Simulation summary

## Nb$_{3}$VO$_{8}$ (space group C2/m)
SevenNet-l3i5 (machine-learned potential) results
cell volume per atom: 12 Å³ per atom

## MgZnW$_{2}$O$_{8}$ (space group P2), +0.5% uniaxial deformation along [001]
DFT (PBEsol) results
cell volume per atom: 11 Å³ per atom

## cadmium sulphide (space group P3m1)
DFT (PBEsol) results
cell volume per atom: 25 Å³ per atom
experimental value: CdS (F-43m): volume = 24.81 Å³/atom (diffraction)

## cadmium(II) chloride (space group R-3m)
PBE+D3(BJ) results
cell volume per atom: 25 Å³ per atom
experimental value: volume = 24.94 Å³/atom (diffraction)

## K$_{2}$Au$_{4}$CdS$_{4}$ (space group Ibam), biaxially strained by +0.5% in the (010) plane
DFT (PBE) results
cell volume per atom: 26 Å³ per atom
experimental value: unstrained K2Au4CdS4 (Ibam): volume = 24.60 Å³/atom (diffraction)

## SnSiO4 (space group Cmmm)
DFT (PBEsol) results
cell volume per atom: 10 Å³ per atom

## BaPbZr$_{2}$O$_{6}$ (space group Amm2), at 12 GPa
r2SCAN meta-GGA results
cell volume per atom: 14 Å³ per atom

## NiPb2 (space group Pnnm)
DFT (PBE) results
cell volume per atom: 24 Å³ per atom

## Cu$_{2}$ZnSnO$_{4}$ (space group P-3m1), biaxially strained by -0.8% in the (0001) plane
DFT (PBEsol) results
cell volume per atom: 13 Å³ per atom

## CdHgS$_{2}$ (space group P3m1)
rSCAN results
cell volume per atom: 26 Å³ per atom

## CO2 (space group P6222)
PET-OMat-S (machine-learned potential) results
cell volume per atom: 8 Å³ per atom
experimental value: CO2 (Pa-3): volume = 14.82 Å³/atom (150 K, diffraction)

## Ba4ZrSn3O12 (space group Im-3m)
DFT (PBE) results
cell volume per atom: 15 Å³ per atom